First-principles data

PBEsol predicts that Mn substituting for Ag in AgGaPtO4 (Imma) (1 in 4) (remark: doubtful: the moment doesn't fit the electron count, so bands are partly filled on this k-mesh) has a total spin moment per cell of 4.258 μB and a largest local magnetic moment (spin contribution) of 4.048 μB.

HSE06 predicts that an Ag dopant on a Ni site in monoclinic BNiRh2Y (#10) (1 out of 6) has a substitution energy of 1.47 eV.

PBEsol gives a Sb dopant on a Fe site in tetrataenite (FeNi) (1 out of 16) a substitution energy of 0.18 eV.

r2SCAN predicts that tetragonal Ac2H4S2Sr (100) (#139) (4.2 Å thick) has a surface energy γ of 0.73 J m⁻².

r2SCAN gives the (101) surface of TiV3 (P4/nmm) (8.7 Å film) an avg. NN distance rNN of 2.530 Å, a distance between the top and bottom atomic planes of the slab of 7.731 Å and a shortest interatomic distance of 2.399 Å.

r2SCAN gives orthorhombic NiPt6Zn2 (#69) a B0 of 232 GPa.

PBEsol gives a S dopant on an As site in tetragonal As2Ba2Ca2O (#139) (1 out of 10) a substitution energy of -1.01 eV.

PBEsol predicts that rhombohedral Co8V5 (#166) has a S-wave velocity of the polycrystalline material of 3.858 km s⁻¹ and a Debye temperature from elastic constants of 572.3 K.

PBEsol predicts that a neutral vacant Hf site in tetragonal HfIrRhSn (#119) (vs. pure elements, 32 atoms/cell) has an E_form of 2.71 eV.

rev-vdW-DF2 predicts that a Te dopant on a Se site in monoclinic palladium diselenide (PdSe2) (#14) (3.12% Te doping) has a calculated widest gap in the density of states around EF of 0.226 eV and a calculated E_LUMO − E_HOMO of 0.226 eV. As measured, undoped PdSe2 (layered pentagonal, Pbca) has a band gap of 0.5 eV (optical transmission and reflection).

r2SCAN predicts that N substituting for C in HfTa2AlC2 (P63/mmc) (1 in 16) has a lattice parameter a of 3.138 Å, a unit-cell parameter c of 19.22 Å, a mean dopant–neighbour distance over the 6 closest atoms of 2.242 Å and a change in average atomic volume of -0.340 %.

PET-OMat-S (machine-learned potential) predicts that tetragonal LaSc2Y2 (#127) has a lowest zone-center optical phonon frequency (negative if imaginary) of 37.84 cm⁻¹.

HSE06 gives the (101) surface of Fe2CoB2 (P4/mbm) (3.8 Å film) a calculated Eg of 0.00 eV.

mBEEF gives tetragonal dicobalt germanide (Co2Ge) (#129) an electronic density of states near the Fermi level (within about 0.4 eV) of 0.684 states/eV per atom, an electron spin polarization in an energy window around EF of -48.58 % and a largest local magnetic moment (spin contribution) of 1.336 μB.

r2SCAN gives hexagonal CaCuSn (10-10) (#189) (19.1 Å thick) a surface energy γ of 0.96 J m⁻².

PBEsol+DMFT predicts that the (101) surface of Cs2VCl4Br2 (I4/mmm) (11.9 Å film) has a calculated Eg of 0.00 eV.